First-principles data

Crystal & Symmetry & System & Method & Remark & Result & measured \\
\hline
B1 CaTe & - & - & PBEsol+D3(BJ) & - & highest zone-centre vibration of the computed cell 189.6 cm⁻¹ & - \\
MgCu2SnSe4 & C2/m & (100) surface, 12.6 Å film & DFT (PBE) & - & calculated band gap 0.0 eV & - \\
Fe$_5$Mn & #12 & - & SevenNet-0 (machine-learned potential) & - & shear modulus (Hill average) 55.67 GPa; Young's modulus (Hill average) 134.5 GPa & - \\
ordered Sb$_2$Se$_{1.5}$Te$_{1.5}$ & #10 & - & rev-vdW-DF2 & - & energy of formation -0.2 eV/atom & - \\
BiMn(11-20) surface & #194 & 8.6 Å slab & DFT-LDA & - & density of states within about 0.4 eV of the Fermi level 0.765 states/eV per atom; spin polarisation near the Fermi level -19.38 %; largest spin moment on one atom 3.558 μB & - \\
TiSiO$_4$(0 1 0) surface & #65 & 12.7 Å slab & DFT (PBE) & - & surface energy 0.8 J/m2 & - \\
Sn$_7$La$_3$(1 0 0) surface & #65 & 6.8 Å slab & DFT-LDA & - & surface energy 1.0 J/m2 & - \\
ordered Al$_{0.5}$In$_{0.5}$N(11-20) surface & #166 & 7.6 Å slab & rVV10 & - & calculated band gap 0.0 eV & Al0.5In0.5N (alloy, wurtzite, P63mc): optical gap 2.56 eV (film, sputtered on sapphire, degenerate n-type 10^20-10^21 cm-3, Burstein-Moss shifted) \\
CrMo$_2$NbN$_4$ & #187 & $\mathrm{In_{Cr}}$, site fraction 1/4 & PET-OMat-S (machine-learned potential) & - & substitution energy 3.5 eV & - \\
ordered Hf$_{0.5}$Ti$_{0.5}$O$_2$ & #11 & - & RPBE & - & energy of formation -3.1 eV/atom & HfTiO4 (orthorhombic alpha-PbO2 type, disordered, Pbcn): formation enthalpy -2034 kJ/mol (powder, 298 K, oxide-melt solution calorimetry with tabulated oxide enthalpies) \\
ordered CdS$_{0.5}$Se$_{0.5}$ & #156 & - & PBE+D3(BJ) & - & volume 27 Å³/atom & - \\
TaC & - & (11-20) film, t ≈ 11 Å, outermost C atoms replaced with Ge & DFT-LDA & - & density of states within about 0.2 eV of the Fermi level 0.760 states/eV per atom & - \\
ordered In$_{0.75}$Al$_{0.25}$P$_{0.5}$Sb$_{0.5}$ & #160 & $\mathrm{V_{Al}}$ (q = 0), pure-element reservoirs, 32-atom supercell & DFT (PBEsol) & doubtful & defect formation energy 1.6 eV & - \\
ordered Hf$_{1.5}$Ti$_{0.5}$CN & #99 & $\mathrm{Se_{N}}$ (next to 2 Hf and 4 Ti), site fraction 1/8 & r2SCAN meta-GGA & - & substitution energy 2.8 eV & - \\
C15 Cu$_2$Mg & - & $\mathrm{V_{Cu}}$ (q = 0), supercell size: 24 atoms, chemical potential limit: Mg-rich & DFT (PBEsol) & doubtful: it includes the strain energy of another functional's geometry & defect formation energy 1.4 eV & - \\
Ni$_2$SbPS$_6$ & #157 & sheet, 1L nanosheet & rev-vdW-DF2 & doubtful & work function 5.5 eV & - \\